Computed values

ZnAl2O4 spinel (Fd-3m) by DFT (LDA) => cell length a 8.025 Å [expt.: a = 8.086 Å (spinel, X-ray diffraction)]
TiTaMo4 (No. 38), point defect Hf_Ti, 1 in 6 by DFT-r2SCAN => density of electronic states g(E) within roughly 0.4 eV on either side of the Fermi level 0.678 states/eV per atom
Ti2AlC MAX phase, point defect Va_Ti^0, 32-atom cell, from the pure elements by PET-OMat-S (machine-learned potential) => defect formation energy 5.10 eV
rock-salt NbC (Fm-3m) by DFT-PBE => volume 11.4 Å^3/atom [expt.: volume 11.16 Å³/atom (diffraction)]
MgCdSTe (No. 156), (11-20) surface, 6.5 Å film by PBEsol+D3(BJ) => CBM depth below vacuum 3.79 eV
Pb2Sn2SeS3, 2D sheet by PET-MAD-S 1.6 (machine-learned potential) (remark: doubtful: the cell and its end members may not have kept one structure) => ΔE_mix vs. isostructural 2D PbSnS2 and 2D PbSnSe2 15.82 meV atom⁻¹
In2AlN3 (No. 156), point defect Si_Al (site 2 of 2), 1 in 6 by DFT-r2SCAN => cell length a 3.390 Å, c 16.73 Å, doped-site bond distance d_avg, averaged over the 4 nearest neighbours 1.843 Å, relative change in volume per atom 0.209 %
TiW (No. 11), (001) surface, 10.3 Å film by EAM (force field) => E_surf 1.61 J/m^2
In2GaPAs2 (No. 156), point defect P_Ga^0, 24-atom cell, from the pure elements by DFT (LDA) (remark: doubtful: it includes the strain energy of another functional's geometry) => defect formation energy 1.75 eV
VMoCo4 (No. 12) by PET-OMat-S (machine-learned potential) => heat of formation -0.01 eV/atom
Ti4N4SO (No. 8) by DFT-PBEsol => calculated width of the largest electronic gap close to EF 1.726 eV, calculated gap between the highest occupied and lowest unoccupied levels 1.726 eV
rock salt RbCl (No. 225), (001) surface, 13.1 Å film by DFT-PBEsol => calculated smallest direct gap 4.798 eV [expt.: bulk RbCl (NaCl type, Fm-3m): band gap 8.2 eV]
fcc Cu, (110) surface, 3.8 Å film by WC (remark: doubtful: it includes the strain energy of another functional's geometry) => E_surf 1.90 J/m^2 [expt.: Cu (Fm-3m): mean surface energy 1.65 J/m² (solid-vapor)]
NbWS4 (No. 187), point defect Br_S (next to 3 W), 1 in 16 by DFT-PBE => density of electronic states g(E) within roughly 0.4 eV on either side of the Fermi level 0.359 states/eV per atom
ordered InP0.75As0.25 (No. 121), point defect Va_As^0, 32-atom cell, from the pure elements by DFT-r2SCAN => defect formation energy 3.06 eV
alpha-Ta2C by DFT-PBEsol => volume 13.6 Å^3/atom [expt.: volume 13.77 Å³/atom (293 K, diffraction)]
Y2Sc3N5 (No. 71), point defect C_N (site 1 of 3), 10% C by DFT-PBE => cell length a 3.313 Å, b lattice parameter 4.719 Å, c 16.64 Å, doped-site bond distance d_avg, averaged over the 6 nearest neighbours 2.391 Å, relative change in volume per atom 1.080 %
ordered Sn0.125Si0.375Ge0.5 (No. 25), point defect As_Ge (next to 2 Si and 2 Sn), 25% As by WC => calculated gap between the highest occupied and lowest unoccupied levels 0.000 eV
In4NP2As (R3m), (11-20) surface, 6.1 Å film by DFT (LDA) => ionization energy 5.04 eV
GeSb2SeTe3, neutral Se-on-Sb antisite (site 1 of 2) in a sheet, 28-atom cell by DFT (LDA) (remark: doubtful) => cell spin magnetic moment 0.000 μ_B, maximum site-projected spin moment 0.000 μ_B
ReRu (No. 166), (10-10) surface, 6.3 Å film by vdW-DF-C09 (remark: doubtful: it includes the strain energy of another functional's geometry) => E_surf 3.81 J/m^2
Sn2CGe (No. 31), (100) surface, 5.8 Å film by DFT-r2SCAN => WF 4.47 eV
monoclinic LiBO2, point defect Va_B^0, 32-atom cell, from the pure elements by DFT-PBE (remark: doubtful: it includes the strain energy of another functional's geometry) => defect formation energy 10.45 eV
wurtzite MgS (No. 186), (10-10) surface, 10.5 Å film by DFT-r2SCAN => E_surf 0.64 J/m^2